{"compound": "orthorhombic VCo5", "space_group": "No. 65", "method": "DFT (PBEsol)", "remark": "doubtful", "volume [Å^3/atom]": 10.5}
{"compound": "hexagonal ScPdSn", "space_group": "No. 186", "method": "DFT (PBEsol)", "volume [Å^3/atom]": 19.2}
{"compound": "triclinic AlBr2I", "space_group": "No. 2", "method": "PET-OMat-S+D3(BJ) (machine-learned potential)", "volume [Å^3/atom]": 37.2}
{"compound": "rhombohedral ScZrPSe", "space_group": "No. 160", "method": "r2SCAN meta-GGA", "volume [Å^3/atom]": 19.7}
{"compound": "tetragonal Sr2CdO3", "space_group": "No. 139", "method": "DFT-LDA", "volume [Å^3/atom]": 15.1}
{"compound": "monoclinic MgCdZnS3", "space_group": "No. 8", "method": "r2SCAN meta-GGA", "volume [Å^3/atom]": 22.4}
{"compound": "tetragonal CuNb2Sb3", "space_group": "No. 115", "system": "-1.5% uniaxial strain along [001]", "method": "DFT (PBEsol)", "volume [Å^3/atom]": 19.2}
{"compound": "rhombohedral Pb2CdSnTe4", "space_group": "No. 160", "method": "PBE0+SOC", "volume [Å^3/atom]": 32.2}
{"compound": "orthorhombic BaAgSO", "space_group": "No. 47", "method": "r2SCAN-L", "volume [Å^3/atom]": 22.1}
{"compound": "tetragonal SrAuCuSi2", "space_group": "No. 119", "system": "-1.6% uniaxial strain along [001]", "method": "DFT (PBEsol)", "volume [Å^3/atom]": 18.0}
{"compound": "trigonal Mg2Hg2Se3Te", "space_group": "No. 156", "method": "AM05", "volume [Å^3/atom]": 29.5}
{"compound": "Co2GeS4", "space_group": "I-42m", "method": "r2SCAN+rVV10", "volume [Å^3/atom]": 19.7}
{"compound": "alpha-Ti", "space_group": "No. 194", "system": "+1% biaxial strain in the (10-10) plane", "method": "r2SCAN meta-GGA", "volume [Å^3/atom]": 17.5, "experiment": "unstrained Ti (P63/mmc): volume 17.66 Å³/atom (diffraction)"}
{"compound": "rhombohedral SrNi2Si", "space_group": "No. 166", "method": "r2SCAN meta-GGA", "volume [Å^3/atom]": 18.3}
{"compound": "tetragonal LaCoGa3", "space_group": "No. 107", "method": "PET-OMat-S (machine-learned potential)", "volume [Å^3/atom]": 19.2}
{"compound": "HfSiO4", "space_group": "I41/amd", "method": "HSE06 hybrid DFT", "volume [Å^3/atom]": 10.7, "experiment": "volume 10.73 Å³/atom (diffraction)"}
{"compound": "trigonal Ge3Sn", "space_group": "No. 164", "method": "TPSS", "volume [Å^3/atom]": 26.6}
{"compound": "cadmoselite (CdSe)", "method": "Stillinger-Weber (force field)", "volume [Å^3/atom]": 27.7, "experiment": "volume 28.05 Å³/atom (diffraction)"}
{"compound": "tetragonal Fe3CoMn2", "space_group": "No. 123", "method": "DFT (PBEsol)", "remark": "doubtful", "volume [Å^3/atom]": 10.3}
{"compound": "tetragonal AgCdHgGaTe4", "space_group": "No. 82", "method": "DFT (PBEsol)", "volume [Å^3/atom]": 32.0}
{"compound": "Cd3ZnS4", "space_group": "R3m", "method": "DFT (PBEsol)", "volume [Å^3/atom]": 23.3}
{"compound": "rhombohedral Hf3S2SeTe3", "space_group": "No. 146", "method": "r2SCAN+D3(BJ)", "volume [Å^3/atom]": 27.1}
{"compound": "LaTaO4", "space_group": "I41/amd", "method": "HSE06 hybrid DFT", "volume [Å^3/atom]": 16.5, "experiment": "LaTaO4 (Cmc21): volume 13.70 Å³/atom (diffraction)"}
{"compound": "cubic Ti2MoCu", "space_group": "No. 225", "method": "DFT (PBEsol)", "volume [Å^3/atom]": 14.5}
{"compound": "monoclinic Ba4NaCuO6", "space_group": "No. 12", "method": "vdW-DF3-opt2", "volume [Å^3/atom]": 17.7}
{"compound": "tetragonal Sc3AlN4", "space_group": "No. 139", "system": "+1% biaxial strain in the (001) plane", "method": "DFT (PBEsol)", "volume [Å^3/atom]": 10.7}
{"compound": "trigonal BeSe", "space_group": "No. 164", "method": "SCAN+rVV10", "volume [Å^3/atom]": 18.5}
{"compound": "Cd3SeTe2", "space_group": "Pmm2", "method": "DFT (PBEsol)", "volume [Å^3/atom]": 32.1}
{"compound": "rhombohedral MgIn2GeO6", "space_group": "No. 148", "method": "r2SCAN meta-GGA", "volume [Å^3/atom]": 10.9}
{"compound": "tetragonal BaSr2SnC", "space_group": "No. 123", "method": "r2SCAN meta-GGA", "volume [Å^3/atom]": 31.8}
{"compound": "orthorhombic Nb3Ru4Al", "space_group": "No. 65", "method": "r2SCAN meta-GGA", "volume [Å^3/atom]": 15.1}
{"compound": "tetragonal KH4WNS4", "space_group": "No. 82", "method": "optPBE-vdW", "volume [Å^3/atom]": 20.2}